Calculated properties

Calculations on ordered Hf0.5Zr0.5O2 (space group Pc) with MACE-MPA-0 (machine-learned potential) yield an atomic volume of 11.5 Å^3/atom.
Calculations on ordered Al1.5Ga0.5AsN (space group Fmm2) with DFT-PBEsol yield an atomic volume of 15.8 Å^3/atom.
Calculations on PtCuAl3 (space group P3m1) with EAM (force field) (remark: doubtful: it relaxed to a cell whose proportions differ from the given one's by over 8%) yield an atomic volume of 15.8 Å^3/atom.
Calculations on ordered Ba0.5Sr0.5TiO3 (space group R3m) with rigid-ion Morse (force field) (remark: doubtful) yield an atomic volume of 12.5 Å^3/atom.
With PET-MAD-S 1.6 (machine-learned potential), we obtain for Cd3Hg3S3TeSe2 (space group P31m) an atomic volume of 28.5 Å^3/atom.
With DFT-PBEsol, we obtain for Ti2RuOs (space group Fm-3m) an atomic volume of 14.2 Å^3/atom.
With DFT (LDA), we obtain for cadmium telluride an atomic volume of 33.6 Å^3/atom. In the lab, it shows a volume of 34.01 Å³/atom (diffraction).
Calculations on In2AlSb3 (space group P3m1) with DFT-PBEsol yield an atomic volume of 32.8 Å^3/atom.
With DFT-PBEsol, we obtain for ordered In0.25Ga0.5Sc0.25N (space group P-42m) an atomic volume of 13.0 Å^3/atom.
With DFT-PBEsol, we obtain for In2ScGa2AlN6 (space group Cm) an atomic volume of 13.0 Å^3/atom.
With DFT-PBEsol, we obtain for TiNiGeSi (space group Pmn21) an atomic volume of 13.4 Å^3/atom.
With DFT-PBEsol, we obtain for gallium selenide (space group I4/mcm) an atomic volume of 22.2 Å^3/atom. As measured, GaSe (P63/mmc) has a volume of 24.24 Å³/atom (diffraction).
Calculations on CoMoS2Se2 (space group Cm) with DFT (LDA) yield an atomic volume of 17.2 Å^3/atom.
Calculations on In2AuSb3 (space group Imm2) with r²SCAN+rVV10 yield an atomic volume of 32.5 Å^3/atom.
Calculations on ordered TiNiSn0.5Si0.5 (space group Pmn2_1) with PET-OMat-S (machine-learned potential) yield an atomic volume of 15.0 Å^3/atom.
With MACE-MPA-0 (machine-learned potential), we obtain for YGaO3 (space group R3c) an atomic volume of 11.8 Å^3/atom.
Calculations on AlZn3 (space group P6_3/mmc) with DFT-PBEsol yield an atomic volume of 14.8 Å^3/atom.
With SevenNet-l3i5 (machine-learned potential), we obtain for TiNbO4 (space group I-4m2) an atomic volume of 12.7 Å^3/atom.
Calculations on B2NP (space group Cm) with r²SCAN+D3(BJ) yield an atomic volume of 9.6 Å^3/atom.
With PET-OMAD-S (machine-learned potential), we obtain for SnSeTe (space group P3m1) an atomic volume of 26.7 Å^3/atom.
Calculations on Sn2SiGe3 (space group Cm) with PET-OMat-S (machine-learned potential) yield an atomic volume of 27.1 Å^3/atom.
With SevenNet-l3i5 (machine-learned potential), we obtain for ordered CdS0.5Se0.5 (space group R-3m) an atomic volume of 22.3 Å^3/atom.
Calculations on PtPdSi2 (space group Pmn2_1) with MACE-MPA-0 (machine-learned potential) yield an atomic volume of 15.0 Å^3/atom.
With MACE-MPA-0 (machine-learned potential), we obtain for HfPtGe2 (space group Pmn21) an atomic volume of 18.2 Å^3/atom.